First-principles data

r2SCAN+rVV10 gives tetragonal Y3Bi (#86) a number of electrons in occupied 4d states per Y atom of 2.1, an occupied Y 4d band center relative to the Fermi level of -1.30 eV, a number of electrons in occupied 6s states per Bi atom of 1.6, an occupied Bi 6s band center relative to the Fermi level of -11.49 eV, a number of electrons in occupied 6p states per Bi atom of 3.8 and an occupied Bi 6p band center relative to the Fermi level of -3.19 eV. DFT (r2SCAN) gives TiPdPtGa (F-43m) an unscreened plasma energy of the conduction electrons of 3.99 eV, a ħω of the lowest plasmon of 13.52 eV, an absorptance averaged over the solar spectrum in the opaque limit of 47 %, a VLT (10 nm film) of 30 % and a mean ε2 over 800–2500 nm (interband only, no Drude term) of 35. hybrid DFT (HSE06) predicts that monoclinic In2Se3 (#9) has a calculated direct gap E_g^dir of 1.48 eV and a calculated E_g^SOC of 1.44 eV. As measured, In2Se3 (alpha (3R), rhombohedral layered, R3m) has a band gap of 1.25 eV (300 K, scanning tunnelling spectroscopy). As measured, In2Se3 (phase not stated) has a smallest direct gap of 1.42 eV (direct). DFT (r2SCAN) predicts that tetragonal Cr2FePt9 (#123) has a magnetization M of 0.94 μ_B/atom. hybrid DFT (HSE06) gives orthorhombic Cs2MoO2F4 (#36) a calculated bandgap of 5.27 eV. DFT (r2SCAN) predicts that Y5Ag2In (I4/mcm) has an avg. Bader charge (Y) of 1.35 e, an avg. Bader charge (Ag) of -1.95 e and an avg. Bader charge (In) of -2.50 e. r2SCAN shifted to the HSE06 gap gives monoclinic Tb2Te4O11 (#15) a refractive index n (λ → ∞) of 2.08, a high-frequency relative permittivity of 4.33, a 589 nm refractive index of 2.14, a zero-frequency electronic birefringence Δn(0) of 0.232, a refractive-index anisotropy at 589 nm of 0.259 and an Abbe number (ν_d) of 27. DFT (r2SCAN) predicts that orthorhombic CoIr2 (#71) has a Fermi-level DOS projected onto Co 3d orbitals (per eV per Co atom) of 1.16 and a Fermi-level DOS projected onto Ir 5d orbitals (per eV per Ir atom) of 1.01.